When ordered In₀.₅Al₀.₅P₀.₅As₀.₅ (P3m1) is calculated with AM05, the computed largest gap near E_F is 0.875 eV and the computed E_LUMO − E_HOMO is 0.875 eV.

We ran DFT-PBEsol on a V_S× center in a sheet of zirconium sulfide ZrS₂ (36-atom host supercell) and found that its computed largest gap near E_F is 1.192 eV and its computed E_LUMO − E_HOMO is 0.000 eV.

When willemite-II Si3N4 (I-43d) is calculated with PBE+D3(BJ), the computed largest gap near E_F is 4.082 eV and the computed E_LUMO − E_HOMO is 4.082 eV. Measurements on Si3N4 (amorphous) find a band gap of 5.0 eV (stoichiometric).

When a S_Se× center in a sheet of PbSnSSe (36-atom host supercell) is calculated with HSE06@PBE, the computed largest gap near E_F is 1.700 eV and the computed E_LUMO − E_HOMO is 1.700 eV.

When Ti₂La₂SiO₉ (C2/m) is calculated with PBEsol0, the computed largest gap near E_F is 4.921 eV and the computed E_LUMO − E_HOMO is 4.921 eV.

When Ga₆As₅Sb (R3) is calculated with mBJ, the computed largest gap near E_F is 1.076 eV and the computed E_LUMO − E_HOMO is 1.076 eV.

When wurtzite InP (P63mc) is calculated with DFT-PBEsol, the computed largest gap near E_F is 0.758 eV and the computed E_LUMO − E_HOMO is 0.758 eV. Experiment gives InP (P63mc) a band gap of 1.42 eV (nanostructure, 300 K, photoluminescence).

When SnGeO4 (Cmmm) is calculated with DFT-PBE, the computed largest gap near E_F is 0.851 eV and the computed E_LUMO − E_HOMO is 0.851 eV.